ErCo2Si2 in I4/mmm
functional: r2SCAN
volume: 14.2 Å³/atom
experiment: volume = 14.56 Å³/atom (295 K, diffraction)

Sr2Ca6P in Fm-3m
functional: r2SCAN
volume: 41.9 Å³/atom

LiCaRuF6 in P-31c
functional: r2SCAN
volume: 12.7 Å³/atom

YZrAs2 in R-3m
functional: r2SCAN
volume: 22.2 Å³/atom

Cs2PtBr3Cl in Amm2
functional: r²SCAN+rVV10
volume: 39.0 Å³/atom

K2HgCl4·H2O in Pbam
functional: r2SCAN
volume: 21.4 Å³/atom
experiment: volume = 21.38 Å³/atom (diffraction)

Li3Cu3Ta2S8 in I222
functional: r2SCAN
volume: 22.0 Å³/atom

MgPt2Zn in P4/mmm
functional: r2SCAN
volume: 14.8 Å³/atom

C8H40N4O16P4 in P21/c
functional: r²SCAN+rVV10
volume: 8.0 Å³/atom

KCaLaCl6 in P-31c
functional: r²SCAN+rVV10
volume: 31.9 Å³/atom

CuAu4Zn2Ge in R-3m
functional: r2SCAN
volume: 16.0 Å³/atom

YMgAu4Al2 in R-3m
functional: r2SCAN
volume: 18.5 Å³/atom

Zr6Zn2In in Immm
functional: r2SCAN
volume: 21.3 Å³/atom

Ni3Fe(PO4)4 in Pm
functional: r²SCAN+U
volume: 10.8 Å³/atom

C20H34N6NiO4 in P-1
functional: r²SCAN+rVV10
volume: 8.0 Å³/atom

BaSrCd2F8 in I-4
functional: r2SCAN
volume: 15.8 Å³/atom